At the PBEsol level, scandium tantalate (space group I-4m2, No. 119) shows a formation energy per atom of -3.27 eV/atom.
According to MACE-MPA-0 (machine-learned potential), CdHgTe2 (space group P3m1) has a formation energy per atom of -0.34 eV/atom.
According to MACE-MPA-0 (machine-learned potential), TaVH (space group Cm, No. 8) has a formation energy per atom of -0.16 eV/atom.
At the PBEsol level, HfZrN2 (space group P4/mmm) (remark: doubtful: it includes the strain energy of another functional's geometry) shows a formation energy per atom of -1.96 eV/atom.
According to PET-MAD-S 1.6 (machine-learned potential), TaNb2C3 (space group Immm) has a formation energy per atom of -0.71 eV/atom.
At the LAK level, Co5NiP3 (space group Amm2, No. 38) (remark: doubtful: it includes the strain energy of another functional's geometry) shows a formation energy per atom of -0.25 eV/atom.
According to WC, TiCu2 (space group Cmcm) (remark: doubtful: it includes the strain energy of another functional's geometry) has a formation energy per atom of -0.12 eV/atom.
At the LDA level, chlorargyrite (silver chloride) (remark: doubtful: it includes the strain energy of another functional's geometry) shows a formation energy per atom of -0.48 eV/atom. As measured, it has a formation enthalpy of -127 kJ/mol (cubic, 298 K).
At the SevenNet-0 (machine-learned potential) level, lanthanum yttrium oxide (space group C2/m, No. 12) shows a formation energy per atom of -3.47 eV/atom.
According to PBEsol, Ni6Al5In4 (space group R3, No. 146) (remark: doubtful: it includes the strain energy of another functional's geometry) has a formation energy per atom of -0.39 eV/atom.
According to r2SCAN, ordered Ga0.8Al0.2Sb0.2As0.8 (space group Cm, No. 8) has a formation energy per atom of -0.43 eV/atom.
According to r2SCAN, PdPtTe2 (space group Pm) (remark: doubtful: it includes the strain energy of another functional's geometry) has a formation energy per atom of -0.35 eV/atom.
According to rev-vdW-DF2, Sn2SbGaTe5 (space group P3m1, No. 156) (remark: doubtful: it includes the strain energy of another functional's geometry) has a formation energy per atom of -0.21 eV/atom.
According to r2SCAN, Pt3SSe5 (space group P31m, No. 157) (remark: doubtful: it includes the strain energy of another functional's geometry) has a formation energy per atom of -0.42 eV/atom.
According to PBE, aluminum antimonide has a formation energy per atom of -0.17 eV/atom. In the lab, it shows a formation enthalpy of -50.2 kJ/mol.
According to r²SCAN+D3(BJ), a sheet of PtTe (space group R-3m) (1 layer) has a formation energy per atom of -0.22 eV/atom.
According to PBE, Ba2TaSnO6 (space group Fm-3m, No. 225) has a formation energy per atom of -2.55 eV/atom.
According to PET-OMat-S (machine-learned potential), CsCl-type HfCo has a formation energy per atom of -0.40 eV/atom. In experiments on it, the formation enthalpy is -95 kJ/mol (experimental value quoted from Guo and Kleppa).
According to SevenNet-0+D3(BJ) (machine-learned potential), In2GeSiO7 (space group Cm, No. 8) has a formation energy per atom of -2.04 eV/atom.
At the PET-OMat-S (machine-learned potential) level, In5GaP3As3 (space group P31m, No. 157) shows a formation energy per atom of -0.23 eV/atom.
According to LDA, RuNiGe2 (space group Pmn21) (remark: doubtful: it includes the strain energy of another functional's geometry) has a formation energy per atom of -0.35 eV/atom.
At the PBEsol+D3(BJ) level, Au3Cd2 (space group C2/m) (remark: doubtful: it includes the strain energy of another functional's geometry) shows a formation energy per atom of -0.18 eV/atom.
At the r2SCAN level, Fe2As (space group P4/nmm) (remark: doubtful: it includes the strain energy of another functional's geometry) shows a formation energy per atom of 0.06 eV/atom.
According to LDA, AlGa2BP4 (space group P-42m, No. 111) has a formation energy per atom of -0.31 eV/atom.
At the r2SCAN level, NaLi3H4 (space group Pm-3m) shows a formation energy per atom of -0.37 eV/atom.
At the SCAN level, WGeSi (space group P4/mmm, No. 123) (remark: doubtful: it includes the strain energy of another functional's geometry) shows a formation energy per atom of -0.08 eV/atom.
According to MACE-MPA-0 (machine-learned potential), TiNbSi4 (space group F222, No. 22) has a formation energy per atom of -0.56 eV/atom.
At the PBE level, ordered Pt3Si1.5Ge0.5 (space group C2/m, No. 12) shows a formation energy per atom of -0.59 eV/atom.
According to PBE, Hf5C2N3 (space group C2/m, No. 12) (remark: doubtful: it includes the strain energy of another functional's geometry) has a formation energy per atom of -1.61 eV/atom.
According to PBEsol, L12 TaCo3 (space group Pm-3m, No. 221) has a formation energy per atom of -0.27 eV/atom.
At the PBEsol level, a 2D sheet of ordered Ba0.5Sr0.5Bi2O4 (remark: doubtful: it includes the strain energy of another functional's geometry) shows a formation energy per atom of -1.68 eV/atom.
At the r2SCAN level, a sheet of Bi2Sb4TeSe8 shows a formation energy per atom of -0.27 eV/atom.